Calculated properties

## ordered In₀.₅Al₀.₅P in No. 122
B3LYP results
computed least direct gap: 2.73 eV
lab value: In0.5Al0.5P (zincblende random alloy, F-43m): smallest direct gap = 2.6 eV (film, low-temperature optical absorption)

## orthorhombic Sb2Se3 in Pnma
HSE06+D3 results
formation energy: -0.3 eV/atom
lab value: formation enthalpy = -128.7 kJ/mol (298.15 K)

## 3C-SiC in F-43m
BEEF-vdW results
bulk modulus: 212 GPa
lab value: bulk modulus = 218 GPa (3C, XRD)

## NaNO2 in Imm2
AM05 results
remark: without LO-TO splitting
highest zone-center phonon frequency: 1347 cm-1
lab value: highest zone-centre phonon = 1320 cm⁻¹ (ferroelectric, 298 K, nu1 internal mode, A1; only TO frequencies listed)

## B2 RuHf in No. 221
RPBE results
lattice constant a: 3.269 Å
lab value: a = 3.233 Å (diffraction)

## B1 barium monoxide
SCAN results
isotropic shear modulus: 37.9 GPa
isotropic Young's modulus: 97.6 GPa
isotropic Poisson's ratio: 0.288
elastic constant C11: 133 GPa
elastic constant C12: 48.5 GPa
elastic constant C13: 48.5 GPa
lab value: shear modulus = 36.7 GPa (rock salt, 280 K, adiabatic, Hill average of single-crystal constants, ultrasonic pulse), Poisson's ratio = 0.297 (rock salt, 298 K, adiabatic, Hill average of single-crystal constants, ultrasonic pulse), C11 = 126 GPa, C12 = 50 GPa

## Mg₁₀Si₃O₁₈H₄ in No. 34
r2SCAN+D3 results
isotropic shear modulus: 103 GPa
isotropic Young's modulus: 254 GPa
isotropic Poisson's ratio: 0.230
elastic constant C11: 291 GPa
elastic constant C12: 72.4 GPa
elastic constant C13: 96.9 GPa
lab value: Mg10Si3O18H4 (superhydrous B, Pnnm): shear modulus = 96.99 GPa (Hill average of single-crystal elastic constants), Poisson's ratio = 0.24 (Hill average of single-crystal elastic constants)

## alpha-copper indium selenide
HSE06+D3 results
formation energy: -0.5 eV/atom
lab value: formation enthalpy = -200 kJ/mol

## inverse spinel cobalt ferrite in No. 74
LDA results
bulk modulus: 255 GPa
lab value: CoFe2O4 (alloy, Fd-3m): bulk modulus = 176.1 GPa (synchrotron X-ray diffraction in He or Ne)

## GaTi₂ in No. 194
vdW-DF-cx results
lattice constant a: 4.483 Å
lattice constant c: 5.393 Å
lab value: a = 4.514 Å (B8_2 (Ni2In type))

## half-Heusler HfCoSb in F-43m
B3LYP results
computed least direct gap: 2.81 eV

## perovskite YTiO3 in Pnma
r2SCAN+D4 results
spin moment of Ti: 0.65 μB
lab value: ordered moment = 0.77 μB (powder, for Ti, low temperature, neutron diffraction)

## cubic BZO in No. 221
optB86b-vdW results
computed band gap: 3.2 eV
lab value: band gap = 4.93 eV (powder, diffuse reflectance)

## BaMnF₄ (barium manganese tetrafluoride) in No. 36
revTPSS results
isotropic shear modulus: 21.4 GPa
isotropic Young's modulus: 56.6 GPa
isotropic Poisson's ratio: 0.322
elastic constant C11: 129 GPa
elastic constant C12: 36.7 GPa
elastic constant C13: 54.9 GPa

## Aurivillius-phase strontium bismuth niobium oxide in No. 36
HSEsol results
remark: without LO-TO splitting
highest zone-center phonon frequency: 922 cm-1

## cubic strontium titanium oxide
r2SCAN+D3 results
elastic constant C33: 364 GPa
elastic constant C44: 124 GPa
elastic constant C66: 124 GPa
lab value: C44 = 123 GPa (cubic, single crystal)